DFT results

Mg2Ga2S5 [P-3m1], neutral H interstitial, 36-atom cell, from the pure elements; r2SCAN+rVV10 (remark: doubtful: it includes the strain energy of another functional's geometry); formation energy 1.94 eV
Mn-Fe-Ni compound Mn₃FeNi₂ [P4/mmm]; PBEsol; formation energy 0.08 eV/atom
Li-Ba-Bi compound LiBaBi [P4/nmm]; HSE06; calculated band gap 0.69 eV
Zn₄Se₂STe [I4̄2m]; Stillinger-Weber (force field); elastic constant C44 41.05 GPa; highest zone-centre vibration of the computed cell 419.3 cm⁻¹; energy of mixing from Zn4Se3Te and Zn4S3Te in the I-42m structure -0.916 meV/atom; Poisson's ratio (Hill average) 0.308; longitudinal speed of sound in a polycrystal 4.860 km/s; transverse speed of sound in a polycrystal 2.560 km/s
UCuGa [P63/mmc], (11-20) surface, 4.6 Å film; PBEsol; mean distance to the nearest neighbour 2.675 Å; distance between the film's outermost nuclei 2.441 Å; shortest distance between two atoms 2.627 Å
Ga3Al2As5 [I-4m2], (100) surface, 4.0 Å film; PBEsol; ionization potential 5.41 eV
Lu3NiGa2In2Ge [Amm2]; PBEsol; density of states within about 0.4 eV of the Fermi level 0.390 states/eV per atom; energy of mixing from Lu3NiGa2Ge3 and Lu3NiGa2In3 in the P-62m structure 9.433 meV/atom
Nb-Mo-Ru compound Nb₃MoRu₂ [P4/mmm]; PET-OMat-S (machine-learned potential) (remark: without LO-TO splitting); highest zone-center phonon 238 cm-1
Zn2SiO4-V [Imma], Cd substituting for Zn (site 2 of 3), 1 in 8; HSE06; calculated widest gap near the Fermi level 3.944 eV; calculated gap between filled and empty levels 3.944 eV [experimental value: undoped Zn2SiO4 (willemite, R-3): band gap = 5.4 eV]
zinc tantalum oxide Zn₃Ta₂O₈ [C2/c], Co_Ta defect, 1/4 substitution; r2SCAN; calculated widest gap near the Fermi level 1.111 eV; calculated gap between filled and empty levels 0.660 eV [experimental value: undoped Zn3Ta2O8 (C2/c): band gap = 4.5 eV (powder, UV-Vis diffuse reflectance)]
Sc3P2 [Pnma]; WC; density of states within about 0.4 eV of the Fermi level 0.777 states/eV per atom
Mg-Rh compound Mg₂Rh [Cmcm], (010) facet, 13.6 Å thin film; WC; work function 3.30 eV
Mg3Gd [Fm-3m]; TASK (remark: not the ground state); magnetic moment 1.89 μB/atom
In2Ga3PSb4 [Cm], neutral Sb vacancy (next to 3 Ga and 1 In), 30-atom cell, from the pure elements; PBEsol (remark: doubtful); formation energy 1.96 eV
NbMoSSe3 [Pmm2], neutral Mo-on-Nb antisite (next to 6 Se), 24-atom cell; r2SCAN; density of states within about 0.4 eV of the Fermi level 0.420 states/eV per atom
In₆Ga₆PN₉As₂ [P3m1], far configuration; BEEF-vdW (remark: doubtful: it includes the strain energy of another functional's geometry); interaction energy of the pair (negative for attraction) 0.312 eV
strontium monotelluride(101̄0) surface [P6₃/mmc], 11.9 Å thin film; PBEsol; ionization potential 5.11 eV
SrMoNiP2 [I-4m2]; rev-vdW-DF2; density of states within about 0.4 eV of the Fermi level 0.514 states/eV per atom
Ga₃Al₃P₄As₂ [Cm]; DD-RSH-CAM; calculated widest gap near the Fermi level 2.250 eV; calculated gap between filled and empty levels 2.250 eV
titanium molybdenum silicide Ti₂Mo₃Si₃ [Ibam]; vdW-DF3-opt1; calculated band gap 0.00 eV
KCN6O2 [P-1], (010) surface, 12.1 Å film; HISS; electron affinity 2.82 eV
indium aluminum phosphide In₂Al₃P₅ [R3m]; PBEsol; calculated smallest direct gap 1.522 eV
titanium tantalum boride Ti₂TaB₆ [P6/mmm], C_B defect, 1/18 substitution; r2SCAN; density of states within about 0.4 eV of the Fermi level 0.237 states/eV per atom
Sc-Pd-Ag compound ScPd₅Ag₂ [I4/mmm], (100) facet, 9.9 Å thin film; v2-sregTM; density of states within about 0.2 eV of the Fermi level 0.504 states/eV per atom
ZrTiGe₂O₈(010) surface [Cmm2], 9.8 Å thin film; HSE06; ionization potential 8.13 eV
lanthanum copper oxide LaCuO₃ [R3̄c], Y_La defect, 1/8 substitution; optB88-vdW; density of states within about 0.4 eV of the Fermi level 0.251 states/eV per atom
Pd-Cu-Zn compound Pd₃CuZn [Cmcm], neutral V_Pd defect (site 2 of 3), 30-atom simulation cell; PBEsol; density of states within about 0.4 eV of the Fermi level 0.560 states/eV per atom
tantalum vanadium nitride Ta₃VN₄ [P6̄m2], (112̄0) facet, 7.2 Å thin film; r2SCAN+D3(BJ) (remark: doubtful); work function 4.30 eV
RbGaSbH [P3m1]; HSE06; calculated smallest direct gap 1.346 eV
PtSn2V2Se10 [Cm], sheet, 1 layer; MACE-MPA-0 (machine-learned potential) (remark: not the ground state; doubtful: it includes the strain energy of another functional's geometry); formation energy -0.42 eV/atom
LaIrGeN, (100) film, about 10 Å thick (on the ordered crystal's own axes); HSE06; work function 3.29 eV
K2CdSbH [P21/m]; rMS-RPBEl; electron effective mass 0.26 m_e